DFT results

compound & symmetry & system & experimental value & method & remark & result \\
\hline
monoclinic Rh$_{2}$CuAl$_{8}$ (010) & No. 12 & 6.8 Å thick & - & PET-MAD-S 1.6 (machine-learned potential) & - & specific surface energy 1.19 J m-2 \\
trigonal Mo$_{7}$RuN$_{8}$ & No. 156 & fluorine replacing nitrogen ($\mathrm{F_{N}}$) (site 4 of 4), substituted fraction x = 1/16 & - & r²SCAN & - & lattice parameter along the a axis 5.724 Å; c 5.728 Å; mean dopant–neighbour distance over the 6 closest atoms 2.370 Å; ΔV/V (per-atom volumes) 1.441 % \\
tetragonal Zn$_{2}$Ga & No. 139 & germanium replacing gallium ($\mathrm{Ge_{Ga}}$), substituted fraction x = 1/9 & - & r²SCAN & doubtful: the cells may differ in a second way, such as a distortion that only some of them made, so their differences needn't come from the stated change & lattice parameter along the a axis 3.629 Å; c 7.350 Å; mean dopant–neighbour distance over the 10 closest atoms 2.724 Å; ΔV/V (per-atom volumes) 0.926 % \\
tetragonal RuAl$_{2}$ (101) & No. 139 & 5.9 Å thick & bulk RuAl2 (Fddd): band gap = 0.3 eV (polycrystal, 95% dense, Arrhenius fit of resistivity above 500 K) & GGA-PBEsol & - & calculated band gap E$_{g}$ 0.00 eV \\
Pb2Cd2SnSe5 & R-3m & (11-20) surface, 8.4 Å film & - & HSE & - & calculated minimum direct band gap 1.481 eV \\
rhombohedral NaInSe$_{2}$ & No. 166 & lead replacing indium ($\mathrm{Pb_{In}}$), substituted fraction x = 1/7 & - & LAK & doubtful: it includes the strain energy of another functional's geometry & energy of substitution 1.26 eV \\
orthorhombic CrPd$_{5}$Au$_{6}$ & No. 71 & - & - & GGA-PBEsol & not the ground state & mean density of states in a window of roughly ±0.4 eV centred on E$_{F}$ 0.753 states/eV per atom; spin polarization near the Fermi level 29.46 %; isotropic shear modulus μ (Hill approximation) 48.30 GPa; polycrystalline Young's modulus (Hill) 133.2 GPa; highest spin moment of any atom 3.418 μ_B; Poisson's ratio (Hill) 0.379 \\
Ba2MgF6 & - & (100) film, about 8 Å thick (on the ordered crystal's own axes), with Cl for the outermost F & - & HSE & - & EA 1.68 eV \\
cubic potassium fluorogermanate (111) & - & 14.2 Å thick & - & LDA & doubtful: it includes the strain energy of another functional's geometry & specific surface energy 0.20 J m-2 \\
orthorhombic Al$_{5}$P$_{3}$Sb$_{2}$ & No. 44 & - & - & HSE & - & calculated largest energy gap near the Fermi level 1.344 eV; calculated E$_{LUMO}$ − E$_{HOMO}$ 1.344 eV \\
Pb2SeS & P4/mmm & under +0.75% of biaxial strain in the (001) plane & - & GGA-PBEsol & - & lattice parameter along the a axis 4.281 Å; c 5.995 Å \\
GaSn2Bi & I-42d & - & - & GGA-PBEsol & - & mean density of states in a window of roughly ±0.2 eV centred on E$_{F}$ 0.127 states/eV per atom \\
tetragonal Fe$_{3}$Co$_{2}$Pd (101) & No. 123 & 10.4 Å thick & - & GGA-PBEsol & - & specific surface energy 2.54 J m-2 \\
tetragonal Nb$_{5}$Cr$_{4}$Fe & No. 123 & - & - & r²SCAN & - & V/N 14.8 A^3/atom \\
monoclinic Ti$_{3}$Ni$_{4}$Ge$_{2}$Si$_{2}$ & No. 12 & gold replacing nickel ($\mathrm{Au_{Ni}}$), substituted fraction x = 1/12 & - & r2SCAN+rVV10 & doubtful: it includes the strain energy of another functional's geometry & energy of substitution 1.69 eV \\
monoclinic RuInO$_{4}$ (010) & No. 13 & 11.4 Å thick & - & GGA-PBEsol & not the ground state & spin polarization near the Fermi level 19.22 % \\